{"compound": "RbKBaSrBr6", "space_group": "R3", "method": "DFT-r2SCAN", "me* [m₀]": 0.40}
{"compound": "ordered Al0.8Ga0.2N", "space_group": "Immm", "system": "-3.6% (001) biaxial strain", "method": "revPBE0+SOC", "calculated minimum direct energy gap [eV]": 5.264}
{"compound": "Pb6Se5Te", "space_group": "C2/m", "method": "HISS+SOC", "calculated minimum direct energy gap [eV]": 0.317}
{"compound": "Mo2RhNi", "space_group": "Pmmm", "method": "BEEF-vdW", "lowest zone-center optical phonon frequency (negative if imaginary) [cm⁻¹]": 124.2}
{"compound": "anhydrous copper nitroprusside (FeCuC5N6O)", "system": "+2.4% (001) biaxial strain", "method": "DSH", "calculated energy band gap [eV]": 6.47}
{"compound": "rutile-type CrO2", "method": "r²SCAN+SOC", "remark": "not the ground state", "D(E) averaged from about 0.2 eV below to about 0.2 eV above EF [states/eV per atom]": 0.418, "maximum local spin moment [μB]": 2.026, "maximum magnitude of the site-projected orbital moment [μB]": 0.029}
{"compound": "CdTlP3O6", "space_group": "R3", "method": "MGGAC", "remark": "doubtful", "directionally averaged hole effective mass (harmonic mean) [m₀]": 1.789}
{"compound": "Ca2ZnNi2", "space_group": "Immm", "system": "+0.8% (100) biaxial strain", "method": "HSEsol", "D(E) averaged from about 0.2 eV below to about 0.2 eV above EF [states/eV per atom]": 0.373, "elastic strain energy [meV/atom]": 0.512, "⟨σ∥⟩ (tension positive) [GPa]": 0.647}
{"compound": "Pb4ZnTeSe4", "space_group": "I4/m", "method": "DFT-r2SCAN", "lowest zone-center optical phonon frequency (negative if imaginary) [cm⁻¹]": -82.92}
{"compound": "ZrHf2Se4Te2", "space_group": "P3m1", "method": "r²SCAN+D3(BJ)", "cell volume per atom [Å3/atom]": 27.1}
{"compound": "Ag2ZnSiO4", "space_group": "Pc", "system": "-1.5% biaxial strain in the (001) plane", "method": "DFT-PBEsol", "cell volume per atom [Å3/atom]": 12.6, "experimental value": "unstrained Ag2ZnSiO4 (Pc): volume = 12.98 Å³/atom (diffraction)"}
{"compound": "Hf4GaPb", "space_group": "I422", "system": "in the unit cell of Hf4AlPb", "method": "DFT-HSE06", "calculated energy band gap [eV]": 0.00}
{"compound": "BiGaO2S", "space_group": "P4mm", "method": "HSE06+BSE", "n at 589 nm including e–h interaction": 2.777}
{"compound": "Cu2Te2S", "space_group": "C2/m", "system": "+3% biaxial strain in the (001) plane, other dimensions held", "method": "DFT-r2SCAN", "⟨dNN⟩ [Å]": 2.431, "shortest S–neighbor distance in the first coordination shell [Å]": 2.314, "distance from sulfur to the furthest atom in its first coordination sphere [Å]": 2.553}
{"compound": "ZnAl2SiN4", "space_group": "I-42m", "method": "DFT-HSE06", "ΔHf [eV per atom]": -1.18}
{"compound": "MgPb4Te2S2Se", "space_group": "C2/m", "method": "DFT-PBEsol", "me* [m₀]": 0.19}
{"compound": "Sr2CaGaN3", "space_group": "P4/mmm", "method": "DFT-HSE06", "calculated energy band gap [eV]": 0.36}
{"compound": "Li2Au2TiS4", "space_group": "I-42m", "method": "DFT-PBEsol", "ΔHf [eV per atom]": -0.88}
{"compound": "Cd3SeTe2", "space_group": "P63mc", "method": "GW (G0W0@r²SCAN)", "calculated minimum direct energy gap [eV]": 1.274}
{"compound": "SrCaAuSb", "space_group": "F-43m", "system": "under uniaxial strain of +0.75% in the [100] direction", "method": "DFT-r2SCAN", "lowest zone-center optical phonon frequency (negative if imaginary) [cm⁻¹]": 41.97}
{"compound": "LaZnAs", "space_group": "P3m1", "method": "DFT-PBEsol", "remark": "without LO-TO splitting", "highest phonon wavenumber at q = 0 (without LO–TO splitting) [cm⁻¹]": 220}
{"compound": "Ca6HfSe5S3", "space_group": "Fmm2", "method": "r²SCAN+D3(BJ)", "ΔHf [eV per atom]": -2.27}
{"compound": "HgZn7S6Te2", "space_group": "P3m1", "method": "DFT (LDA)", "remark": "doubtful: it includes the strain energy of another functional's geometry", "ΔHf [eV per atom]": -0.62}
{"compound": "InAsO4", "space_group": "Cmcm", "method": "DFT (LDA)", "me* [m₀]": 0.29}